Simulation summary

O7 Y2 Zr2 (Fd-3m, cubic)
functional: r²SCAN, harmonic
frequency of the lowest-lying optic mode at the Brillouin-zone centre (r²SCAN, imaginary taken as negative): 53 cm-1
frequency of the top phonon branch at Γ at the r2SCAN level, ignoring LO-TO splitting: 778 cm-1
r2SCAN minimum phonon frequency ω_min over cell-doubling modes (< 0 if imaginary): 55 cm-1
softest unstable phonon frequency calculated with the r2SCAN functional (negative, or 0 if there is none): 0 cm-1
highest phonon frequency calculated with r2SCAN: 791 cm-1
mean phonon wavenumber at the r²SCAN level: 326 cm-1

Cr1 Mg2 O8 Ti2 (P21/c, monoclinic)
functional: r²SCAN+U
modulus of rigidity: 96 GPa
Young's modulus: 245 GPa

Mo3 O10 Rb2 (C2/c, monoclinic), window: 120 400
functional: DFT (r2SCAN)
wavenumber of the most intense Raman band in the 120–400 cm⁻¹ region: 222 cm-1
absolute Raman efficiency of the dominant line in the 120–400 cm⁻¹ window: 49.9 10⁻⁹ per cm and steradian
total Raman efficiency S_tot in the 120–400 cm⁻¹ window without LO lines: 299.9 10⁻⁹ per cm and steradian
Raman area ratio A_peak/A_total (strongest peak within 120–400 cm⁻¹ over full spectrum): 6 %
highest zone-centre vibrational wavenumber excluding the longitudinal-optical (LO) shift: 985 cm-1

Al1 Cu1 Te4 Zn2 (I-4, tetragonal)
functional: DFT (r2SCAN)
volume: 27.9 Å³/atom

Al3 Ga8 O17 Tl1 (R3m, rhombohedral), treated as non-magnetic
functional: DFT (r2SCAN)
volume: 11.6 Å³/atom

Na4MgFe3(PO4)4 (P-1)
functional: r²SCAN+U
compression modulus: 96 GPa

β-AgBiSe2
functional: hybrid DFT (HSE06)
computed band gap Eg: 0.75 eV
experiment: AgBiSe2 (P-3m1): band gap 0.6 eV (at an unstated temperature)

Co2 Cr3 N1 Si1 (Fd-3m, cubic)
functional: DFT (r2SCAN)
remark: the magnetic order is undecided
magnetic moment: 0.00 μB per atom

In3 S4 Se2 Tl3 (C2/m, monoclinic)
functional: DFT (r2SCAN)
high-frequency dielectric constant ε∞: 9.48
lowest optical phonon frequency: 23 cm-1
highest Γ-point phonon frequency including LO–TO splitting: 268 cm-1
maximum refractive index n over all polarization directions: 3.34
average transverse effective charge of indium: 4.12 e

Ga1 O3 Y1 (P63cm, hexagonal)
functional: a learned potential, at 300 K with vibrations, on a structure that the potential relaxed and DFT didn't
vibrationally corrected equilibrium volume at room temperature (machine learning interatomic potential): 12.29 Å³/atom

As1 Cd1 Sb3 Zn1 (P41, tetragonal), temperature: 600, bands: hse06, carriers: electrons, doping: 19
functional: phonons at Γ and the response to a field (r²SCAN)
low-frequency dielectric constant used as input to AMSET: 14.3

Lu1 O1 Si3 (P-3m1, trigonal)
functional: hybrid DFT (HSE06)
computed minimum vertical gap between the valence and conduction bands: 1.63 eV